Computed values

rock-salt NbC, uniaxial strain ε = +1.5% along [111]
functional: DFT-r2SCAN
near-Fermi-level density of states (DOS, window half-width ≈ 0.2 eV): 0.356 states/eV per atom
average Fermi velocity: 8.323 10⁵ m/s
energy relative to the unstrained structure: 3.345 meV atom⁻¹
σ_uniaxial (tensile > 0): 6.644 GPa

alpha-Sr2VO4 in I4/mmm, +1% biaxial strain in the (001) plane
functional: DFT-PBEsol
near-Fermi-level density of states (DOS, window half-width ≈ 0.2 eV): 0.362 states/eV per atom
spin polarization near the Fermi level: 83.33 %
largest on-site spin moment: 0.635 Bohr magnetons
energy relative to the unstrained structure: 2.400 meV atom⁻¹
⟨σ∥⟩ (tension positive): 2.727 GPa

NbSiSb in P4/nmm, #129
functional: DFT-HSE06
calculated VBM–CBM gap: 0.00 eV

NaLuO2 in P63/mmc, #194, uniaxial strain ε = +2% along [1-100]
functional: r2SCAN+rVV10
calculated direct band gap: 3.977 eV

In6GaNAs6 in R3m
functional: DFT-r2SCAN
near-Fermi-level density of states (DOS, window half-width ≈ 0.4 eV): 0.090 states/eV per atom

ZnSe in P42/mnm, #136
functional: DFT-HSE06
calculated direct band gap: 2.568 eV
experiment: ZnSe (zincblende, F-43m): band gap = 2.67 eV

HfTiNb2Se8 in C2/m, #12
functional: PET-OMat-S (machine-learned potential)
remark: doubtful: it includes the strain energy of another functional's geometry
energy of mixing ΔE_mix (reference states: HfNbSe4 and TiNbSe4, both in space group P2/m): 3.344 meV atom⁻¹

AgBr in P42/mnm, #136
functional: PET-MAD-S 1.6 (machine-learned potential)
remark: doubtful: it relaxed to a cell whose proportions differ from the given one's by over 8%
mean atomic volume: 30.2 A^3/atom
experiment: AgBr (Fm-3m): volume = 24.04 Å³/atom (diffraction)

Ag6As2O6SeS in R3, #146
functional: DFT-r2SCAN
mh* (harmonic average over directions): 0.781 m₀

NaLiSO4 in I-4
functional: DFT-PBEsol
calculated VBM–CBM gap: 5.56 eV

IrAlO4 in Cmmm, #65
functional: SevenNet-l3i5 (machine-learned potential)
bulk modulus B: 219 GPa

Au3AsTe4 in I-42m, #121
functional: PET-OMat-S (machine-learned potential)
bulk modulus B: 49 GPa